DFT results

crystal; space group; case; functional; remark; result; measured
Zr2Ru2AsP; P-6; -; LDA; -; density of states within about 0.4 eV of the Fermi level 0.500 states/eV per atom; -
CsRbMnHgF6; P42/mmc; -; PBEsol; doubtful; magnetic moment 0.49 μB/atom; -
MgZnSe2; R-3m; +2% uniaxial strain along [0001]; WC; -; calculated band gap 0.19 eV; -
ZnIn2S4; -; sheet; r2SCAN; doubtful; ionization potential 4.15 eV; -
BaLu2Ta; P-6m2; -; PET-MAD-S 1.6 (machine-learned potential); without LO-TO splitting; highest zone-center phonon 144 cm-1; -
Ca5Ge3H; I4/mcm; +6.75% shear strain between [100] and [001]; r2SCAN+D3(BJ); doubtful; density of states within about 0.4 eV of the Fermi level 0.409 states/eV per atom; -
GeSi2O6; C2; -0.8% biaxial strain in the (100) plane; PBEsol; doubtful; hole mass (harmonic mean over directions) 3.342 m_e; -
MnO (manganese monoxide); R-3m; -; LDA; -; volume 10.0 Å³/atom; MnO (Fm-3m): volume = 10.99 Å³/atom (diffraction)
BiSbSeTe2; Cm; +1.5% biaxial strain in the (001) plane; PBE+D3; -; calculated band gap 0.31 eV; -
scheelite SrWO4; I41/a; +2.4% uniaxial strain along [001]; PBEsol; -; volume 14.7 Å³/atom; -
InGa2N2Sb; Imm2; -; PBEsol; -; density of states within about 0.2 eV of the Fermi level 0.174 states/eV per atom; -
GaB5N5P; P3m1; -; r2SCAN+rVV10; -; formation energy -0.46 eV/atom; -
MgZn7O8; Pm; -1.5% uniaxial strain along [001], other dimensions held; rigid-ion Morse (force field); -; "energy relative to the unstrained cell 1.721 meV/atom; uniaxial stress, positive in tension -3.175 GPa"; -
CdMnO2; R3m; -; PBE; not the ground state; formation energy -1.15 eV/atom; -
AlTaO4 (aluminium tantalate); P-4m2; at 6 GPa; HSE06@PBE; -; calculated band gap 5.11 eV; -
Y2In2AlN5; R-3m; +3% biaxial strain in the (0001) plane, other dimensions held; PBEsol; -; "hole mass (harmonic mean over directions) 0.650 m_e; energy relative to the unstrained cell 29.05 meV/atom; mean in-plane stress, positive in tension 11.87 GPa"; -
BiSbI6; -; sheet, +2% uniaxial strain along a shortest lattice vector, other dimensions held; PET-OMat-S (machine-learned potential); -; "energy relative to the unstrained cell 0.870 meV/atom; uniaxial stress, positive in tension 0.208 N/m"; -
MgAl; Fd-3m; -; LDA; doubtful: it includes the strain energy of another functional's geometry; energy relative to the R-3m order 11.81 meV/atom; -
Zn6B2C3O3; Pmm2; at 9 GPa; PBE; -; volume 10.5 Å³/atom; -
Cd2SSe; P3m1; P3m1 order with 12% unlike pairs; PBEsol; -; formation energy -0.58 eV/atom; -
MgSnN2 (magnesium tin nitride); R-3m; -; PBEsol; -; "lattice constant a 3.168 Å; lattice constant c 15.48 Å; density 6.330 g/cm³; mean distance to the nearest neighbour 2.226 Å"; -
Li6HgCl8; Fm-3m; -; PBE; -; calculated band gap 2.49 eV; -
AlN (aluminum nitride); F-43m; -; PBEsol; -; static dielectric constant 8.5; AlN (F-43m): static permittivity = 8.07 (film, from the ellipsometric dielectric function)
GaB2N2P; P3m1; -; LDA; -; electron effective mass 0.40 m_e; -
Fe2Pt3Ni3; Pmm2; +2.4% biaxial strain in the (001) plane, other dimensions held; PBEsol; -; magnetic moment 1.22 μB/atom; -
1T-hafnium diselenide; -; -2% biaxial strain in the (0001) plane; PBE+D3(BJ); -; volume 23.4 Å³/atom; -
CaMnS2; R3m; -; LDA; "not the ground state; doubtful"; hole mass (harmonic mean over directions) 0.714 m_e; -
CuI; Fm-3m; -; PBE+D3(BJ); doubtful; density of states within about 0.2 eV of the Fermi level 0.268 states/eV per atom; -
KO3Br; R3m; +2.4% uniaxial strain along [1-100]; PET-OMat-S (machine-learned potential); -; volume 19.1 Å³/atom; unstrained KO3Br (R3m): volume = 16.95 Å³/atom (diffraction)
MnCoPtNi; Pmmm; -0.75% biaxial strain in the (100) plane; PBEsol; doubtful; "density of states within about 0.2 eV of the Fermi level 1.097 states/eV per atom; spin polarisation near the Fermi level 32.69 %"; -
KCoSbO4; R-3; -; r2SCAN; -; largest spin moment on one atom 2.690 μB; -
Mn7CoCr4O16; C222; -; PBE+U; -; largest spin moment on one atom 4.580 μB; -